HSE06 hybrid DFT run on cisplatin (diamminedichloridoplatinum(II)) finished: theoretical E_g = 3.17 eV
HSE06 hybrid DFT run on rhombohedral Np3PaK4S8 [R-3m] finished: theoretical E_g = 0.00 eV
r2SCAN+rVV10 run on monoclinic ThLi2Cs2Te4 [C2/m] finished: theoretical E_g = 1.80 eV
HSE06 hybrid DFT run on rhombohedral ScTm3Na4Te8 [R-3m] (remark: 4f levels left out) finished: theoretical E_g = 1.70 eV
r2SCAN+rVV10 run on monoclinic Mg2Fr2S3 [C2/m] finished: theoretical E_g = 2.64 eV
HSE06 hybrid DFT run on tetragonal NiNa2KO2 [I4/mmm] finished: theoretical E_g = 2.96 eV
HSE06 hybrid DFT run on monoclinic NiSc2GeSi [C2/m] finished: theoretical E_g = 0.00 eV
HSE06 hybrid DFT run on monoclinic HfTl2O3 [P21/m] finished: theoretical E_g = 2.04 eV
HSE06 hybrid DFT run on Pr3Si2S8I [C2/c] (remark: 4f levels left out) finished: theoretical E_g = 3.53 eV
r2SCAN meta-GGA run on monoclinic Ga5In2Ag [P21/m] finished: theoretical E_g = 0.00 eV
r2SCAN meta-GGA run on tetragonal Rh2La2GeSi [P4mm] finished: theoretical E_g = 0.00 eV
HSE06 hybrid DFT run on triclinic Ga2BaSiS6 [P1] finished: theoretical E_g = 3.84 eV [measured: Ga2BaSiS6 (trigonal, R3): band gap 3.75 eV]
GW (G0W0 from r2SCAN) run on cubic Zn3CdSe4 [P-43m] finished: theoretical E_g = 2.37 eV [measured: Zn3CdSe4 (alloy, F-43m): band gap 2.46 eV (film, 15 K, photoluminescence)]
HSE06 hybrid DFT run on monoclinic MnAg3Br2F6 [C2/m] finished: theoretical E_g = 0.00 eV
r2SCAN meta-GGA run on monoclinic Au2Cu4Y3 [C2/m] finished: theoretical E_g = 0.00 eV
HSE06 hybrid DFT run on tetragonal Fr2SbCl5 [I4mm] finished: theoretical E_g = 3.97 eV